Formula & Space group & Case & Method & Remark & Longitudinal sound speed in the polycrystalline material [km s⁻¹] & Polycrystalline shear wave velocity [km s⁻¹] & Debye temperature Θ_D from the average sound velocity [K] & experiment \\
\hline
gamma′-Ni3Al & Pm-3m & - & EAM (force field) & - & 4.976 & 2.501 & 363.6 & Debye temperature = 360 K (X-ray diffraction) \\
rock-salt InN & - & - & LDA & - & 6.220 & 3.576 & 509.5 & InN (wurtzite, P63mc): Debye temperature = 660 K (calorimetric, calorimetry) \\
perovskite SnBaO3 & - & starting from the Pm-3m structure & MACE-MPA-0+D3(BJ) (machine-learned potential) & - & 6.050 & 3.530 & 479.4 & longitudinal speed of sound = 6373 m/s (cubic, ceramic, about 95% dense, ultrasonic pulse-echo), transverse speed of sound = 3.81 km/s (at 95% of the theoretical density, at room temperature, by ultrasonic pulse-echo, on a sintered polycrystal), Debye temperature = 497 K (cubic, single crystal, calorimetric, undoped, flux-grown, specific heat) \\
Cr3TiN4 & Pm-3m, cubic & - & PET-OMat-S (machine-learned potential) & - & 8.254 & 4.417 & 706.4 & - \\
antifluorite SnMg2 & Fm-3m, cubic & - & PET-OMAD-S (machine-learned potential) & - & 4.533 & 2.455 & 277.2 & Debye temperature = 240 K (300 K) \\
Cu3Au-type Zn3Mn & - & - & PBE & not the ground state & 4.360 & 2.407 & 331.7 & - \\
rock-salt HgS & Fm-3m, cubic & - & CHGNet 0.3.0 (machine-learned potential) & - & 2.772 & 0.782 & 95.19 & HgS (cinnabar, P3121): longitudinal speed of sound = 2.4 km/s, transverse speed of sound = 1.27 km/s; HgS (phase not stated): Debye temperature = 152 K (calorimetric, extrapolated to 0 K) \\
rock-salt PbSe & Fm-3m & - & r2SCAN & - & 3.363 & 1.916 & 205.5 & longitudinal speed of sound = 3220 m/s (NaCl type), transverse speed of sound = 1760 m/s (NaCl type), Debye temperature = 138 K (cubic, single crystal) \\